Crystal, Space group, Case, Method, Remark, Result, experiment
PdTh, "Pnma, orthorhombic", (210) facet, r2SCAN meta-GGA, "on (210), next to Th", dissociation barrier of adsorbed H2 (r2SCAN) 0.05 eV; DFT-r2SCAN transition-state energy for bond cleavage in H2 -0.08 eV, -
HgIn2Te4, I-42m, -, DD-r2SCANH with spin-orbit coupling, -, E_g^dir − E_g (DD-r2SCANH) 0.00 eV, -
Ta2Ge, I4/mcm, -, r2SCAN meta-GGA, -, ΔE_f -0.33 eV/atom, -
S4Sc2Y, "Cmcm, orthorhombic", -, r2SCAN meta-GGA, -, elongation of the Wulff polyhedron 1.04; equilibrium morphology flatness 1.06; area fraction of the dominant facet family in the Wulff shape 41 %; ⟨γ⟩_Wulff 0.72 J/m2; E_form (5 nm NP) -2.144 eV/atom; Wadell sphericity of the Wulff polyhedron 0.89, -
TaW7, "P4/mmm, tetragonal", -, BEEF-vdW, -, calculated band gap 0.00 eV, -
KN2W, "I-42d, tetragonal", -, r2SCAN+rVV10, -, ΔE_f -0.55 eV/atom, -
1T-NbTe2, -, -, r2SCAN+rVV10, the magnetic order is undecided, maximum atomic magnetic moment μ_max 0.21 μ_B; μ_0M 0.00 T; abs(P(E_F)) 0.00 %; E(lowest non-FM order) − E(FM) -2 meV per magnetic atom, -
InO19Ta7, "P-6c2, hexagonal", -, r2SCAN meta-GGA, -, ρ 8.43 g/cm^3; signed distance to the hull of all other phases (positive above) 32 meV per atom; E_coh 7.11 eV/atom, -
Ba3N8O6P6, "P-3, trigonal", -, derived from a search for surface states (r2SCAN), may differ on a face or cut of like energy, fraction of the bulk semilocal band gap retained at the surface 71 %, -
B2 YMg, Pm-3m, no spin, r2SCAN meta-GGA, -, ΔE_f -0.11 eV/atom, YMg (Pm-3m): formation enthalpy = -25.2 kJ/mol (powder)
PdRh2Se4, "Fd-3m, cubic", -, r2SCAN+rVV10, -, ρ 7.51 g/cm^3; signed distance to the hull of all other phases (positive above) 17 meV per atom; E_coh 4.31 eV/atom; density of states at the Fermi level 0.45 per eV per atom, -
CaMgSi, Pnma, (001) surface, r2SCAN meta-GGA, -, specific surface energy 0.93 J/m2, -